LDA predicts that SnOsVLi in F4̄3m, cubic has an atomic volume of 14.2 A^3/atom.

r2SCAN predicts that ordered Sn₀.₂Si₀.₈C in R3m, rhombohedral has an atomic volume of 11.4 A^3/atom.

HSE06 gives 2H-CuAlO2 in P63/mmc a frequency of the lowest Γ-point optical mode (negative values denote imaginary frequencies) of 71.29 1/cm.

PBEsol predicts that ZnIn₂Zr₃ in P4/mmm, tetragonal (remark: without LO-TO splitting) has a highest phonon wavenumber at q = 0 (without LO–TO splitting) of 197 1/cm.

PBEsol predicts that CoGdGe₃ in Fmm2, orthorhombic has an atomic volume of 17.3 A^3/atom.

PBEsol gives HgMg5S3Se3 in P3m1 a formation energy per atom of -1.11 eV per atom.

PET-OMat-S (machine-learned potential) predicts that PdLaAs in F4̄3m, cubic has an atomic volume of 24.3 A^3/atom.

PBEsol predicts that LiHSe in Ama2, orthorhombic has an atomic volume of 17.6 A^3/atom.

PBEsol predicts that Ru₂SrO₆ in P3̄1m, trigonal (+2.25% shear strain between [1-100] and [0001]) has a frequency of the lowest Γ-point optical mode (negative values denote imaginary frequencies) of 100.9 1/cm.

HSE06 gives ordered W₁.₅Mo₁.₅Ru in P4̄m2, tetragonal a calculated bandgap of 0.00 eV.

PET-OMat-S (machine-learned potential) predicts that AlAgV₄C₂ in P6̄m2, hexagonal has an atomic volume of 12.4 A^3/atom.

PET-MAD-S 1.6 (machine-learned potential) gives AlAg₂Zn₂ in I4/mmm, tetragonal a B0 of 88 GPa.

MACE-MPA-0 (machine-learned potential) predicts that CrVMoTiC₂ in P4mm, tetragonal has an atomic volume of 11.2 A^3/atom.

RPA@r²SCAN gives Cu₂PtHf in P4/mmm, tetragonal a formation energy per atom of -0.32 eV per atom.

r2SCAN predicts that Ga₂MgS₂Te₂ in C2, monoclinic (remark: doubtful) has an average electron effective mass of 0.27 m_e.

TASK gives r-BN (at 1.5 GPa) a calculated lowest direct bandgap of 6.346 eV. In experiments on BN (hexagonal (h-BN), P63/mmc), the smallest direct gap is 6.45 eV (film, doped, 300 K, photocurrent excitation spectroscopy).